Computed values

formula	space group	system	functional	remark	result	experiment
silver aluminum ditelluride	I-42d	-	DFT (LDA)	-	theoretical E_g 0.83 eV	band gap = 2.27 eV (chalcopyrite, direct)
WP	I41md	(110) surface, 3.4 Å film	DFT-PBEsol	-	average DOS within approximately ±0.2 eV of the Fermi level 1.056 states/eV per atom	-
rock-salt magnesium selenide	Fm-3m	-	DFT-PBE	-	unit cell dimension a 5.504 Å; mass density 4.114 g/cm³; average nearest-neighbor distance 2.752 Å; minimum atomic pair distance r_min 2.752 Å	a = 5.462 Å (rock salt), density = 4.21 g/cm³ (rock salt)
Ag2CuSn	Pmn2_1	(100)-oriented surface, 9.2 Å film	WC	-	E_vac − E_F 4.59 eV	-
NbCd3	-	(111) film, about 12 Å thick, with Ag for the outermost Cd	DFT-PBE	-	E_vac − E_F 4.16 eV	-
Sn2SSe	Amm2	sheet, 2 layers	HSE06@PBE	doubtful	theoretical E_g 1.19 eV	-
InBNAs	P3m1	sulfur substitutional on nitrogen (SN), 25% S	DFT-PBEsol	-	theoretical energy separation between the highest filled and lowest empty states 0.000 eV	-
Sr2ZrRuO6	I4/m	N substituting for O (6-fold site), 16.7% N	MS2	-	average DOS within approximately ±0.4 eV of the Fermi level 0.165 states/eV per atom; DOS spin polarization near E_F 50.25 %; net magnetic moment of the simulation cell (spin only) 2.849 μ_B; maximum spin magnetic moment on a single atom 1.639 μ_B	-
Mn9Cu3CN2	P-3m1	-	DFT-PBEsol	-	average DOS within approximately ±0.4 eV of the Fermi level 1.020 states/eV per atom; DOS spin polarization near E_F -9.04 %; maximum spin magnetic moment on a single atom 1.773 μ_B; mixing enthalpy with respect to Pm-3m Mn3CuN and Pm-3m Mn3CuC -3.559 meV/atom	-
zinc-blende SiGe	-	-	rev-vdW-DF2	-	average volume per atom 22.0 Å³ per atom	-
Sc2Al	P6_3/mmc	(10-10)-oriented surface, 8.4 Å film	DFT (LDA)	-	E_vac − E_F 3.30 eV	-
Ga2SeS	-	sheet	HSE06@PBE	-	theoretical E_g 2.83 eV	-
Pd2Se3S	P21	Bi substituting for Se (site 3 of 3), 8.33% Bi	RPBE	-	average DOS within approximately ±0.4 eV of the Fermi level 0.553 states/eV per atom	-
Al2TeSe	R3m	2D sheet, 2 layers	HSE06@PBE	-	theoretical E_g 1.98 eV	-
HfO2	Pbca	F substituting for O (4-fold site), 1 in 32	DFT-r2SCAN	-	theoretical largest spacing between adjacent energy levels near the Fermi level 4.546 eV; theoretical energy separation between the highest filled and lowest empty states 0.000 eV	undoped HfO2 (phase not stated): band gap = 6.0 eV
GeSi5	Imm2	(100) surface, 5.8 Å film, hydrogen-capped	DFT-r2SCAN	-	theoretical E_g 1.70 eV	-
BiSbS3	R3m	sheet, 3 layers	HSE06@PBE	doubtful	ionization potential 5.98 eV	-
lanthanum copper oxyselenide	P4/nmm	(100)-oriented surface, 6.0 Å film	DFT-PBEsol	-	theoretical direct gap E_g,dir 1.042 eV	bulk LaCuOSe (P4/nmm): band gap = 2.8 eV (powder, diffuse reflectance absorption edge)
SnSi5	P3m1	P substituting for Si (site 2 of 5), 1 in 20	DFT (LDA)	-	substitution energy 0.29 eV	-
YPt5	P6/mmm	scandium substitutional on yttrium (ScY), 1 in 6	DFT-PBEsol	-	substitution energy 1.14 eV	-
NiCuAl3	P3m1	(11-20)-oriented surface, 8.1 Å film	DFT-PBE	-	average DOS within approximately ±0.2 eV of the Fermi level 0.324 states/eV per atom	-
InGaAlN3	P2_1	(001)-oriented surface, 14.7 Å film	DFT-PBEsol	-	theoretical E_g 1.60 eV	-
Hf3Zr2Sn	Pmm2	lead substitutional on tin (PbSn), 25% Pb	DFT-PBE	-	average DOS within approximately ±0.4 eV of the Fermi level 0.905 states/eV per atom	-
CsGaS2-mC16	C2/c	(001)-oriented surface, 8.3 Å film	PBE+D3(BJ)	doubtful: it includes the strain energy of another functional's geometry	specific surface energy 0.48 J/m^2	-